Computed values

Within MACE-MPA-0+D3(BJ) (machine-learned potential), gallium scandium nitride (GaSc2N3) in P-3m1 is found to have a volume of 10.6 A^3/atom.
Within GGA-PBE, GePb2O6 in C2 is found to have an electron band mass of 0.20 mₑ.
Within GGA-PBE, zirconium manganese phosphide (Zr9Mn4P) in Cmcm is found to have a magnetic moment per atom of 0.02 μB/atom.
titanium tungsten oxide (TiWO5) in Amm2 (+3% uniaxial strain along [001]) was studied in r2SCAN meta-GGA, where its near-Fermi-level density of states (DOS, window half-width ≈ 0.2 eV) equals 0.051 states/eV per atom, its E(ε) − E(0) equals 7.194 meV atom⁻¹ and its uniaxial tensile stress (negative in compression) equals 5.619 GPa.
Within PBE+D3(BJ), vanadium tin selenide (VSnSe4) in P-3m1 (+0.75% uniaxial strain along [11-20]) is found to have a magnetic moment per atom of 0.18 μB/atom.
Within HSE06 hybrid DFT, a free-standing 2D crystal of Bi4Se3Te3 (on the lattice of Bi4S3Te3) is found to have a VBM depth below vacuum of 5.99 eV.
zinc-blende HfC (+3% uniaxial strain along [001]) was studied in GGA-PBE, where its volume equals 16.2 A^3/atom.
Within revTPSS, mercury indium telluride (HgIn2Te4) in Ama2 (remark: doubtful: it includes the strain energy of another functional's geometry) is found to have a relative energy E_rel (reference: I-4 ordering) of 12.38 meV atom⁻¹.
As measured, Ni3Fe (Pm-3m) has an ordered moment of 2.97 μB (for Fe, neutron diffraction). L12 Ni3Fe in Pm-3m was studied in DFT-LDA, where its near-Fermi-level density of states (DOS, window half-width ≈ 0.2 eV) equals 0.804 states/eV per atom, its DOS spin polarization near EF equals -59.55 % and its maximum atom-resolved spin moment equals 2.748 Bohr magnetons.
A free-standing 2D crystal of Bi2Br2ClI3 was studied in GGA-PBE (remark: doubtful), where its VBM depth below vacuum equals 6.78 eV.
thallium indium zirconium oxide (TlInZr2O6) in Amm2 was studied in HSE06@PBE, where its computed direct gap Eg,dir equals 2.876 eV.
Experimentally, KAgO (tetragonal, I-4) has a density of 4.04 g/cm³ (X-ray density). Within GGA-PBE, potassium silver oxide (KAgO) in F-43m is found to have a density ρ of 4.700 g/cm3, a mean NN distance of 2.654 angstrom, a cell parameter a of 6.130 angstrom and a ⟨d⟩ from the Ag site to its 4 NNs of 2.654 angstrom.
intermetallic AgNi2Sn in Fm-3m was studied in SevenNet-l3i5 (machine-learned potential), where its E_f equals -0.06 eV/atom.
Within r2SCAN meta-GGA, h-BN in P63/mmc is found to have an electron band mass of 0.55 mₑ.
Within optB86b-vdW, PdNiGeSi in Pmm2 (at 1.5 GPa) is found to have a volume of 13.8 A^3/atom.
In the lab, unstrained CuSbS2 (Pnma) shows a smallest direct gap of 1.6 eV (300 K, optical absorption). Within GLLB-SC, CuSbS2 in Pnma (+1% uniaxial strain along [001], other dimensions held) is found to have a computed direct gap Eg,dir of 2.045 eV.
A sheet of NaAlI4 was studied in GGA-PBE, where its VBM depth below vacuum equals 5.99 eV.
Within MACE-MPA-0 (machine-learned potential), strontium aluminum niobium oxide (Sr3AlNbO7) in I4mm is found to have a modulus of rigidity (Hill average) of 58.48 GPa, an E_Hill of 148.6 GPa, an elastic constant C11 of 248.9 GPa, an elastic constant C12 of 75.54 GPa, an elastic constant C13 of 84.48 GPa and an elastic constant C33 of 97.00 GPa.
Within PBE+D3(BJ), Cd2I3Cl in R-3m (+0.8% biaxial strain in the (0001) plane) is found to have a static relative permittivity of 9.8.
Within GGA-PBEsol, YScSi2O7 in C2 is found to have a cell parameter a of 6.680 angstrom, a lattice constant b of 8.656 angstrom, a cell parameter along the c axis of 4.683 angstrom, a density ρ of 3.781 g/cm3, a mean NN distance of 1.726 angstrom and a ∠(a, c) of the conventional cell of 101.6 °.
Pb2ZrHfO6 in Pm was studied in HSE06@PBE, where its computed band gap Eg equals 3.74 eV.
Within GGA-PBE, HfGeSiN4 in Cm (+2.4% biaxial strain in the (001) plane) is found to have a cell parameter a of 10.25 angstrom, a lattice constant b of 6.239 angstrom, a cell parameter along the c axis of 6.194 angstrom, a density ρ of 6.808 g/cm3, a mean NN distance of 1.870 angstrom and a min. Hf–1NN distance of 2.044 angstrom.
hafnium zirconium titanium oxide (Hf2ZrTiO8) in P2 was studied in GGA-PBE, where its computed direct gap Eg,dir equals 3.001 eV.
Within MACE-MPA-0+D3(BJ) (machine-learned potential), SnPtS2Se2 in P2/m is found to have a modulus of rigidity (Hill average) of 25.84 GPa and an E_Hill of 66.88 GPa.
Zn2Hg2Se3Te in Pm (-2.4% uniaxial strain along [100]) was studied in PET-OMAD-S (machine-learned potential), where its E(ε) − E(0) equals 3.803 meV atom⁻¹ and its uniaxial tensile stress (negative in compression) equals -1.850 GPa.
Within GLLB-SC, gallium aluminum phosphide (GaAl2P3) in Cc is found to have a computed direct gap Eg,dir of 3.114 eV.
Within GFN1-xTB (tight binding), zinc-blende GaN (+1.5% biaxial strain in the (001) plane, other dimensions held) is found to have an E(ε) − E(0) of 3.869 meV atom⁻¹ and an average in-plane normal stress (+ tensile, − compressive) of 3.090 GPa.
Within HSE06@PBE, Ba3HfZr2O9 in Cmmm (-3% biaxial strain in the (001) plane) is found to have a computed direct gap Eg,dir of 5.289 eV.
Within GGA-PBEsol, bismuth magnesium tin oxide (Bi2MgSnO6) in P4/mmm is found to have an E_f of -1.50 eV/atom.
Within GGA-PBE, Hf3ZrO8 in P-42m (+2% uniaxial strain along [001]) is found to have an E(ε) − E(0) of 3.146 meV atom⁻¹ and a uniaxial tensile stress (negative in compression) of 4.495 GPa.
Within MACE-MPA-0+D3(BJ) (machine-learned potential), W2S3Te in Imm2 (+0.8% biaxial strain in the (010) plane) is found to have a volume of 19.8 A^3/atom.
Within RPBE, CSi3O8 in P3m1 (remark: doubtful: it includes the strain energy of another functional's geometry) is found to have an E_f of -1.95 eV/atom.